## Hg₄MgO₅ in I4/m, #87
DFT-r2SCAN results
V/N: 13.8 Å3/atom

## Zn₃PtSr₂Ge₄ in P-4m2, #115, V_Ge⁰ center (site 1 of 3), 30-atom supercell, referenced to the pure elements
DFT-r2SCAN results
formation energy: 0.30 eV

## NiBaGe, thin film exposing the (001) face, slab thickness of about 8 Å, surface indexed in the ordered cell
TASK results
average DOS within approximately ±0.2 eV of the Fermi level: 0.562 states/eV per atom

## L12 Ir₃Ta in Pm-3m, #221
DFT-r2SCAN results
unit-cell parameter a: 3.905 Å
crystallographic density D_x: 21.13 g cm⁻³
average distance from each atom to its closest neighbor: 2.761 Å
average distance between Ta and its 12 nearest neighbours: 2.761 Å
expt.: a = 3.886 Å (diffraction), density = 20.6 g/cm³ (approximate)

## NiZr₂AsP in P6₃/mmc, #194
MVS results
average DOS within approximately ±0.4 eV of the Fermi level: 0.261 states/eV per atom

## Ni₇Rh₃ in C2/m, #12
DFT-r2SCAN results
remark: doubtful
formation energy per atom: 0.01 eV per atom

## Pt₂Nb₃Ta₃ in R32, #155
SOGGA results
formation energy per atom: -0.43 eV per atom

## InTiHfN in P-3m1, #164, Nb_Ti center, sublattice concentration 1/8
DFT-PBEsol results
substitutional energy: 0.87 eV

## HgLi₂SiSe₄ in I-42m, #121, (100) facet, 11.4 Å thick film
DFT-PBEsol results
IP: 5.01 eV

## TiZrHf₂N₄ in P3m1, #156, (11-20) facet, 6.2 Å thick film
SOGGA results
average DOS within approximately ±0.2 eV of the Fermi level: 0.610 states/eV per atom

## Zr2GaN in R3m
r2SCAN+D3(BJ) results
average DOS within approximately ±0.4 eV of the Fermi level: 0.364 states/eV per atom

## Mg6PtAg2 in P-3m1, (10-10) surface, 8.1 Å film
r2SCAN+SOC results
remark: doubtful: it includes the strain energy of another functional's geometry
surface energy per unit area: 0.93 J/m²

## KTaO3 in R-3, neutral K vacancy, 40-atom cell, from the pure elements
N12 results
formation energy: 4.38 eV

## NiAs-type MgTe in P63/mmc, Y substituting for Mg, 1 in 18
HSE06+SOC results
remark: doubtful: the k-mesh, or the interpolation on it, may be too coarse
computed largest energy gap near the Fermi level: 0.971 eV
expt.: undoped MgTe (phase not stated): band gap = 3.5 eV (approximate)

## Al₃NiPtRh in P4mm, #99, (110) facet, 8.3 Å thick film
DFT-r2SCAN results
average DOS within approximately ±0.2 eV of the Fermi level: 0.455 states/eV per atom

## Zn₂IrSr in P6₃/mmc, #194, Al_Zn center, sublattice concentration 1/16
DFT-r2SCAN results
average DOS within approximately ±0.4 eV of the Fermi level: 0.495 states/eV per atom